Simulation summary

* GaNb3C2 (P63/mmc), zirconium atom occupying a niobium lattice site (3-fold site), 1 in 24: r2SCAN cell length a 3.134 Å, lattice parameter c 18.95 Å, average bond length at the dopant site (3 nearest neighbors) 2.251 Å, relative change in volume per atom 0.697 %
* CoMn3V2Si2 (R3m), gallium atom occupying a cobalt lattice site, 1 in 4: PBEsol substitutional energy 2.06 eV
* ordered PbS0.75Te0.25 (Pm), neutral vacancy on the lead sublattice (site 1 of 4), 32-atom cell: MVS computed maximum bandgap in the neighbourhood of the Fermi energy 0.753 eV, computed occupied-unoccupied gap 0.000 eV
* AgSn2InTe4 (P2/m), neutral Ag interstitial, 32-atom cell: r2SCAN mean density of states in a window of roughly ±0.4 eV centred on EF 0.346 states/eV per atom
* AgGa2AsSe2 (I-4m2), (100) surface, 10.0 Å film: HSE12 computed Eg 0.32 eV
* LiAl2In3S4Se4 (P-4): r2SCAN volume 25.1 Å^3/atom
* Zn9Cu2Ca (P6/mmm), aluminum atom occupying a zinc lattice site (8-fold site), 1 in 27: WC mean density of states in a window of roughly ±0.4 eV centred on EF 0.247 states/eV per atom
* GaZn5Ca6 (C2/m), aluminum atom occupying a zinc lattice site (site 2 of 3), 1 in 15: HSE06 substitutional energy -0.08 eV
* PdRh8 (I4/mmm): HISS mean density of states in a window of roughly ±0.4 eV centred on EF 0.890 states/eV per atom
* Ga4P3Sb (I-42m), (100) surface, 11.2 Å film: PBEsol ionization potential (IP) 4.74 eV
* Ni8V (I4/mmm): MACE-MPA-0 (machine-learned potential) shear modulus (VRH average) 94.10 GPa, E_Hill 246.0 GPa, C11 360.7 GPa, C12 100.2 GPa, C13 176.8 GPa, C33 282.1 GPa
* Rb2AgCrCl6 (Fm-3m), neutral Rb-on-Ag antisite, 40-atom cell, from the pure elements: BEEF-vdW (remark: doubtful: it includes the strain energy of another functional's geometry) E_f -1.88 eV
* fergusonite NbGdO4, tantalum atom occupying a niobium lattice site, 1 in 4: HSE06 computed maximum bandgap in the neighbourhood of the Fermi energy 5.110 eV, computed occupied-unoccupied gap 5.110 eV, total magnetization of the cell 28 Bohr magnetons, maximum site-projected spin moment 6.939 Bohr magnetons; vs measured: NbGdO4 (C2/c): optical gap = 4.93 eV (from a fit that allows for excitons, at an unstated temperature, by diffuse reflectance, on a powder)
* (100)-oriented Ti2Si surface (I4/mcm), 9.1 Å film: r2SCAN work function Φ 2.90 eV
* NbRh2Zn (I4/mmm): PBEsol+DMFT computed Eg 0.00 eV
* (100)-oriented Zr2Fe2CSi2 surface (C2/m), 11.9 Å film: r2SCAN (remark: doubtful) work function Φ 4.05 eV
* Sn3TaSSe7 (Pm): r²SCAN+D3(BJ) mean density of states in a window of roughly ±0.4 eV centred on EF 0.182 states/eV per atom
* MgScAu2Si2 (P-6m2): PBEsol bulk modulus K 113 GPa
* orthorhombic BeSiN2 (Pna21), (100) surface, 7.5 Å film: r2SCAN E_vac − E_CBM 2.97 eV
* (11-20)-oriented CdScCsBr6 surface (P312), 3.5 Å film: HSE06 computed lowest direct bandgap 4.549 eV
* Ru6V5Si (Cmmm): r²SCAN+SOC mean density of states in a window of roughly ±0.4 eV centred on EF 1.005 states/eV per atom
* (11-20)-oriented Cu3YP2 surface (P-3m1), 5.9 Å film: PBEsol work function Φ 4.33 eV
* Ga2BP3 (Cm): HSE06 (remark: doubtful: it includes the strain energy of another functional's geometry) ΔHf -0.32 eV/atom
* ZrIr2Si (Cmcm): PBEsol mean density of states in a window of roughly ±0.2 eV centred on EF 0.576 states/eV per atom, shear modulus (VRH average) 104.1 GPa, E_Hill 274.2 GPa, polycrystalline Poisson's ratio ν (Hill average) 0.317, polycrystalline P-wave velocity 5.331 km s⁻¹, polycrystalline transverse sound velocity 2.759 km s⁻¹